DFT results

ordered Cd0.5Zn0.5Se (#115), external pressure of 4 GPa | HSE06@PBE | calculated band gap 1.93 eV; vs measured: Cd0.5Zn0.5Se (alloy, F-43m) at ambient pressure: band gap = 2.1 eV (experimental value quoted from Adachi's 2009 compilation)
K2PdC2 (#164), [0001] axis strained uniaxially by +1% | HSE06@PBE | calculated band gap 2.39 eV; vs measured: K2PdC2 (P-3m1): optical gap = 2.55 eV (at the absorption edge's inflection point, at an unstated temperature, by diffuse reflectance, on a powder)
alpha-BeSO4 | HSE03 | calculated band gap 8.70 eV
rhombohedral LaOF (R-3m) | HSE06@PBE | calculated band gap 6.58 eV
PbAs2O6 (#162) | DFT-LDA | calculated band gap 2.18 eV
LaZn3 (#221) | rev-vdW-DF2 | calculated band gap 0.00 eV
MoV2 (Fd-3m) | r²SCAN | calculated band gap 0.00 eV
KZnAs (#194) | HSE | calculated band gap 1.17 eV
NaNCO (#160), (0001)-plane biaxial strain: -1% | GLLB-SC | calculated band gap 8.21 eV
HfRuN (#156) | GGA-PBE | calculated band gap 0.00 eV
ZnAl2Se4 (#227) | HSE06@PBE | calculated band gap 2.46 eV; vs measured: ZnAl2Se4 (phase not stated): band gap = 3.68 eV (single crystal, 10 K, direct, A exciton series limit, E||c, excitonic reflection spectra)
TiPdSi (#216) | GW (G0W0@PBEsol) | calculated band gap 0.96 eV
PbTiO3 (P4mm) | r²SCAN0 | calculated band gap 3.93 eV
zinc-blende BP (#216), (001)-plane biaxial strain: -1.5% | GW (G0W0@PBE) | calculated band gap 1.71 eV; vs measured: unstrained BP (adamantine, F-43m): band gap = 2.0 eV (300 K)
AlSb (F-43m), +1.5% uniaxial strain along [001] | HSE | calculated band gap 1.76 eV; vs measured: unstrained AlSb (F-43m): band gap = 1.62 eV (300 K)
GaBPSb (P3m1), -3% uniaxial strain along [0001] | AM05 | calculated band gap 0.65 eV
tetragonal BaMoO4, external pressure of 6 GPa | HSE06@PBE | calculated band gap 5.80 eV; vs measured: BaMoO4 (scheelite, I41/a) at ambient pressure: optical gap = 4.3 eV (powder, solid-state synthesis at 900 C, crystallite size 154 nm, UV-Vis absorption)
AuCu3-type YIn3 (#221) | rev-vdW-DF2 | calculated band gap 0.00 eV; vs measured: band gap = 0 eV (L1_2, a metal, no gap)
B1 CaTe, external pressure of 4 GPa | GGA-PBEsol | calculated band gap 1.10 eV; vs measured: CaTe (Fm-3m) at ambient pressure: optical gap = 4.1 eV
layered LiRhO2 (R-3m) | HSE06@PBE | calculated band gap 3.28 eV
antifluorite Li2S (Fm-3m) | PBE0@PBE | calculated band gap 4.98 eV
MgBeSe2 (#156) | HSE06@PBE | calculated band gap 3.62 eV
Ge5Si (#119) | GGA-PBE (remark: doubtful: the gap is so narrow that the bands may be crossed or inverted) | calculated band gap 0.13 eV
fluorite-type SrCl2 (#225), (001)-plane biaxial strain: +2% | RPBE | calculated band gap 5.53 eV; vs measured: unstrained SrCl2 (Fm-3m): band gap = 7.5 eV
ordered CdS0.5Se0.5 (#156) | HSE03 | calculated band gap 1.57 eV
periclase (MgO), external pressure of 3 GPa | PBE+D3(BJ) | calculated band gap 4.99 eV; vs measured: MgO (Fm-3m) at ambient pressure: band gap = 7.8 eV
A15 V3Au (#223) | vdW-DF-C09 | calculated band gap 0.00 eV; vs measured: band gap = 0 eV (A15, a metal, no gap)
ZnTe (F-43m) | GGA-PBEsol | calculated band gap 1.24 eV; vs measured: band gap = 2.2 eV (sphalerite)
sphalerite (ZnS), (001)-plane biaxial strain: +0.8% | revPBE+D3(BJ) | calculated band gap 2.26 eV; vs measured: unstrained ZnS (zincblende, F-43m): band gap = 3.68 eV (300 K)
Na2Te (#225) | GGA-PBEsol | calculated band gap 2.01 eV
Si2As2O (#36) | PBE0@PBE | calculated band gap 2.31 eV
rock-salt MgS (#225), [001] axis strained uniaxially by +2% | HSE06@PBE | calculated band gap 3.76 eV